Fe(N2H5)2(SO4)2 (P-1): theory against experiment

Volume
- calculated, r2SCAN+U+rVV10: 8.54 Å³/atom
- calculated, r2SCAN+rVV10: 8.51 Å³/atom
- lab: 8.78 Å³/atom (120 K, diffraction)